DFT results

DFT (PBEsol) run on Ge2Si5C (space group Cm), (010) surface, 9.2 Å film finished: valence band maximum below the vacuum level = 4.71 eV
HSE06 hybrid DFT run on RbCuZnS2 (space group #67) finished: ρ = 3.853 g cm⁻³, average distance from each atom to its closest neighbor = 2.461 Å, lattice parameter along the a axis = 6.036 Å, b lattice parameter = 13.54 Å, c lattice constant = 5.875 Å, mean nearest-neighbour (NN) distance of copper for a coordination number of 2 = 2.162 Å [experiment: RbCuZnS2 (tetragonal): density = 4.34 g/cm³ (calculated from X-ray cell)]
HISS run on In2ZrI6 (space group #148), two-dimensional (2D) nanosheet, 3 layers finished: theoretical VBM–CBM gap = 2.19 eV
HSE06 hybrid DFT run on Ta5VCN5 (space group P3m1), neutral Ta vacancy (site 2 of 5), 48-atom cell, from the pure elements (remark: doubtful: it includes the strain energy of another functional's geometry) finished: formation energy E_f = 4.29 eV
DFT (PBEsol) run on Sc2In3AlN6 (space group #8) finished: theoretical widest gap in the density of states around EF = 1.298 eV, theoretical gap between the highest occupied and lowest unoccupied levels = 1.298 eV
vdW-DF-cx run on α-nickel molybdate (space group #12) finished: maximum spin magnetic moment on a single atom = 1.523 μB [experiment: ordered moment = 1.45 μB (for Ni, 1.5 K, neutron powder diffraction)]
r2SCAN+D3(BJ)-ATM run on Fr2RbLuF6 (space group #225), (110) face, 6.8 Å film finished: surface energy γ = 0.33 J/m²
DFT (PBEsol) run on Mg2AgInS4 (space group I-42m), Bi substituting for S, 5% Bi finished: total spin moment per cell = 1 μB, maximum spin magnetic moment on a single atom = 0.270 μB
optB88-vdW run on PdSnSe3 (space group #11) finished: electronic density of states near the Fermi level (within about 0.2 eV) = 0.388 states/eV per atom
DFT (PBEsol) run on magnesium peroxide (space group #205), Re-on-Mg substitution (ReMg), 1 in 8 finished: lattice parameter along the a axis = 4.929 Å, mean dopant–neighbour distance over the 6 closest atoms = 1.920 Å, relative change in volume per atom = 5.823 %
r2SCAN+D3(BJ)-ATM+SOC run on BaCaPtAl (space group #160), Au-on-Pt substitution (AuPt), 25% Au finished: electronic density of states near the Fermi level (within about 0.4 eV) = 0.861 states/eV per atom
PBEsol+D3(BJ) run on CdHg2S2Se (space group Cmc21) (remark: doubtful: it includes the strain energy of another functional's geometry) finished: ΔHf = -0.36 eV/atom
OFR2 run on 15R-SiC (space group R3m), Ru substituting for Si (site 2 of 5), 1 in 20 (remark: doubtful: it includes the strain energy of another functional's geometry) finished: substitutional energy = 3.85 eV
DFT (PBEsol) run on Pt2Ni5Al7 (space group #10) finished: ΔHf = -0.76 eV/atom
DFT (PBEsol) run on Mg3RhAl3Si2 (space group #189), (10-10) face, 5.8 Å film (remark: doubtful) finished: WF = 4.23 eV
DFT (PBEsol) run on V3Al2C (space group #213) finished: VRH Poisson's ratio = 0.235
HSE06 hybrid DFT run on Sc4IrCo2 (space group #166), neutral vacant Co site (VCo), 28-atom cell finished: electronic density of states near the Fermi level (within about 0.4 eV) = 0.471 states/eV per atom
r2SCAN meta-GGA run on Rb2PoCl6 (space group #87), (101) face, 6.0 Å film finished: surface energy γ = 0.07 J/m²
r2SCAN+D3(BJ) run on Hf2SSe3 (space group #11), two-dimensional (2D) nanosheet, 2 layers finished: cleavage energy = 0.36 J/m²
HSE06 hybrid DFT run on Nb3Ni5Sb5 (space group #5), Mo-on-Nb substitution (MoNb) (site 1 of 2), 1 in 6 finished: theoretical widest gap in the density of states around EF = 0.550 eV, theoretical gap between the highest occupied and lowest unoccupied levels = 0.000 eV
PET-OMAD-S (machine-learned potential) run on Sr2Ag6In (space group #164), (10-10) face, 15.9 Å film finished: surface energy γ = 0.70 J/m²
DFT (PBEsol) run on m-zirconia, Ni-on-Zr substitution (NiZr), 1 in 8 finished: substitutional energy = 10.18 eV
r2SCAN meta-GGA run on Fe2Co2Ge, (0001) slab, about 12 Å thick (on the ordered crystal's own axes), with Ru for the outermost Fe finished: WF = 4.11 eV
HSE06 hybrid DFT run on ScAl2B6 (space group #191), neutral Al-on-B antisite (AlB), 54-atom cell, from the pure elements (remark: doubtful: it includes the strain energy of another functional's geometry) finished: formation energy E_f = 4.13 eV